## Rh₂Ga₂Sn (P3̄m1)
r2SCAN+SOC results
DOS within ~0.2 eV of EF: 0.473 states/eV per atom

## D022-Mn₃Ga, +1% strain applied along the [001] axis
WC results
DOS within ~0.2 eV of EF: 0.756 states/eV per atom
average Fermi velocity: 2.910 10⁵ m/s
spin polarization near the Fermi level: -56.59 %
max. atomic spin moment ms: 3.008 μB
expt.: unstrained Mn3Ga (I4/mmm): ordered moment 2 μB (powder, for Mn, neutron diffraction)

## MgNiCuZn (F4̄3m), under 2.5 GPa
LDA results
DOS within ~0.2 eV of EF: 0.386 states/eV per atom
average Fermi velocity: 8.309 10⁵ m/s

## ZrGa₂ (Cmcm)
BEEF-vdW results
DOS within ~0.2 eV of EF: 0.618 states/eV per atom

## CaLa₂InS (P4/mmm)
r²SCAN results
DOS within ~0.2 eV of EF: 0.488 states/eV per atom
Hill-averaged shear modulus GH: 28.93 GPa
modulus of elasticity (Hill average): 72.59 GPa
single-crystal elastic constant C11: 133.8 GPa
single-crystal elastic constant C12: 10.31 GPa
single-crystal elastic constant C13: 13.73 GPa

## CuSnBi (P6₃mc)
r2SCAN-L results
DOS within ~0.2 eV of EF: 0.416 states/eV per atom

## Pt3Pd (I4/mmm)
SCAN results
DOS within ~0.2 eV of EF: 1.667 states/eV per atom
average Fermi velocity: 3.258 10⁵ m/s

## PtRhIn₂ (P4/mmm)
r2SCAN+rVV10+SOC results
DOS within ~0.2 eV of EF: 0.345 states/eV per atom